Formula & Symmetry & Case & experiment & Theory & Remark & Result \\
\hline
CaNiSn & P4/nmm & - & - & r2SCAN & - & density of electronic states g(E) within roughly 0.2 eV on either side of the Fermi level 0.688 states/eV per atom \\
BaMn2In2 & I4/mmm & - & - & HSEsol & - & total magnetic moment per atom 0.00 μ_B/atom \\
InAl$_3$NAs$_3$ & Pmm2 & - & - & GW (G₀W₀@HSE06) & - & calculated direct band gap 1.294 eV \\
MoSe$_2$ & C2/m & external pressure of 2 GPa & MoSe2 (2H, P63/mmc) at ambient pressure: band gap = 1.16 eV (single crystal, 300 K, FTIR transmission) & HSE06 & - & calculated energy band gap 0.00 eV \\
C$_9$H$_{11}$NS$_3$ & P1 & - & - & HSEsol & - & calculated energy band gap 3.82 eV \\
K$_4$Ag$_3$AuZr$_2$S$_8$ & C2 & ε_[001] = -0.8%, uniaxial & - & r2SCAN & - & electron band mass 0.40 m_e \\
ZrPt$_2$Si$_3$ & I4/mmm & - & - & MACE-MPA-0 (machine-learned potential) & - & average volume per atom 16.6 Å^3/atom \\
HgTe & F-43m & - & bulk modulus = 42.3 GPa & Stillinger-Weber (force field) & - & bulk modulus K 42 GPa \\
Au$_2$AgSn & P4/mmm & - & - & MACE-MPA-0 (machine-learned potential) & - & bulk modulus K 83 GPa \\
BeHgPbSe$_4$ & Ama2 & - & - & MACE-MPA-0 (machine-learned potential) & - & bulk modulus K 24 GPa \\
PdCo$_2$NiGe$_4$ & Pm & - & - & MACE-MPA-0 (machine-learned potential) & - & bulk modulus K 133 GPa \\
NiPdSn$_2$S$_6$ & Cm & - & - & optB88-vdW & - & electron band mass 0.45 m_e \\
ZrMn6GaSi5 & P-6m2 & - & - & HSE06 & doubtful & average volume per atom 15.3 Å^3/atom \\
Zr$_3$Pd$_4$Sb$_2$As$_2$ & I$\bar{4}$2m & lattice parameters set to Zr$_3$Ni$_4$Sb$_2$As$_2$ values & - & r2SCAN & - & avg. NN distance r$_{NN}$ 2.548 Å; average Pd-site bond length (7 nearest neighbors) 2.709 Å \\
CsAu & Pm$\bar{3}$m & external pressure of 4 GPa & CsAu (Pm-3m) at ambient pressure: optical gap = 2.6 eV (optical absorption) & rev-vdW-DF2 & - & calculated energy band gap 0.73 eV \\
Sc4Pt2PdNi & R-3m & - & - & LDA & - & density of electronic states g(E) within roughly 0.2 eV on either side of the Fermi level 0.683 states/eV per atom \\